compound & space group & case & functional & remark & result & experiment \\
\hline
α-zirconium & - & +2% uniaxial strain along [11-20] & DFT-PBE & without LO-TO splitting & highest Γ-point phonon frequency 148 cm⁻¹ & - \\
InTaCSn & #156 & at 0.5 GPa & DFT (LDA) & - & electronic DOS in a window of about ±0.2 eV centered on the Fermi energy 0.458 states/eV per atom; mean Fermi speed 3.684 10⁵ m/s & - \\
LaFeIn2 & #65 & - & DFT-PBEsol & - & crystal density 7.387 g cm⁻³; average nearest-neighbor distance ⟨dNN⟩ 2.774 Å; length of lattice vector a 4.563 Å; unit cell dimension b 18.61 Å; lattice parameter c 4.494 Å; mean distance between the iron site and the 6 closest atoms 2.573 Å & - \\
La3YAl4O12 & Im-3m & at 12 GPa & PET-OMat-S (machine-learned potential) & - & volume per atom 10.3 Å³/atom & - \\
WNb2Mo3Co7 & #160 & - & DFT (r2SCAN) & - & electronic DOS in a window of about ±0.4 eV centered on the Fermi energy 1.014 states/eV per atom; spin polarization around the Fermi energy -23.93 %; maximum site-projected spin moment 1.905 Bohr magnetons & - \\
ordered TiSi0.5Ge0.5 & #47 & +2% biaxial strain in the (001) plane & DFT (LDA) & - & volume per atom 14.7 Å³/atom & - \\
molybdenum disulfide (MoS2) & - & 2D sheet, +1% uniaxial strain along a shortest lattice vector & DFT-PBE & - & frequency of the lowest Γ-point optical mode (negative values denote imaginary frequencies) 274.5 cm⁻¹ & - \\
ordered BaZr0.5Ti0.5O3 & #123 & - & PBE0 & - & computed VBM–CBM gap 4.55 eV & BaZr0.5Ti0.5O3 (alloy, Pm-3m): band gap = 3.3 eV (diffuse reflectance) \\
NbWGe2Si2 & Cm & - & DFT-PBEsol & - & shortest Nb–neighbor distance in the first coordination shell 2.682 Å; maximum first-shell bond length around niobium 2.770 Å & - \\
Sr3Zr2TiO9 & Cmmm & +0.75% shear strain between [010] and [100] & PBE0+D3(BJ)-ATM & doubtful: the cell may not be fully relaxed & computed VBM–CBM gap 4.88 eV & - \\
Mg3Mn3CoO8 & #12 & - & DFT (r2SCAN) & - & maximum site-projected spin moment 4.410 Bohr magnetons & - \\
PtIr2Al6 & #47 & - & DFT-PBEsol & - & length of lattice vector a 2.805 Å; unit cell dimension b 4.265 Å; lattice parameter c 12.82 Å; crystal density 8.024 g cm⁻³; average nearest-neighbor distance ⟨dNN⟩ 2.545 Å; shortest Pt–neighbor distance in the first coordination shell 2.553 Å & - \\
TiSi2C3 & #156 & +3% uniaxial strain along [0001], other dimensions held & DFT-PBE & - & average nearest-neighbor distance ⟨dNN⟩ 1.946 Å; shortest C–neighbor distance in the first coordination shell 1.911 Å; maximum first-shell bond length around carbon 2.149 Å & - \\
ordered Si0.625Ge0.375 & #215 & - & GFN1-xTB (tight binding) & - & theoretical Vickers hardness (Hv, empirical model) 6.182 GPa; longitudinal sound speed in the polycrystalline material 6.405 km s⁻¹; aggregate shear-wave velocity VS 3.545 km s⁻¹; θD from the mean sound velocity 414.5 K & - \\
Tl2CO3 & C2/m & +1.5% biaxial strain in the (010) plane & DFT-PBEsol & - & volume per atom 17.2 Å³/atom & - \\
δ-AuSn & #194 & -2% uniaxial strain along [1-100] & DFT-PBEsol & - & electronic DOS in a window of about ±0.2 eV centered on the Fermi energy 0.325 states/eV per atom; mean Fermi speed 11.29 10⁵ m/s; E(ε) − E(0) 1.179 meV/atom; uniaxial normal stress (compression negative) -0.828 GPa & - \\
Hf3Co3GeSi2 & #189 & on the lattice of Ti3Co3GeSi2 & DFT-PBE & - & electronic DOS in a window of about ±0.2 eV centered on the Fermi energy 0.599 states/eV per atom & - \\
Nb2Se5 & #25 & - & MACE-MPA-0 (machine-learned potential) & - & frequency of the lowest Γ-point optical mode (negative values denote imaginary frequencies) -56.99 cm⁻¹ & - \\
Na2NiGeO4 & #7 & - & PBE+U & - & volume per atom 13.8 Å³/atom & - \\
CsZnCl3 & #166 & - & DFT-PBEsol & - & formation energy from the elements -1.56 eV atom⁻¹ & - \\
2H-silicon carbide & #186 & - & DFT-PBEsol & - & hole effective mass (harmonic mean over directions) 0.724 m₀ & SiC (alpha, wurtzite, P63mc): hole mass = 1 m_e (300 K) \\
WAl & #166 & - & DFT (LDA) & - & electronic DOS in a window of about ±0.2 eV centered on the Fermi energy 0.565 states/eV per atom; mean Fermi speed 5.861 10⁵ m/s & - \\
IrNi3Si8 & #65 & - & DFT-PBEsol & - & volume per atom 13.6 Å³/atom & - \\
In & Pm-3m & - & DFT-PBE & - & electronic DOS in a window of about ±0.2 eV centered on the Fermi energy 0.567 states/eV per atom; mean Fermi speed 12.90 10⁵ m/s & - \\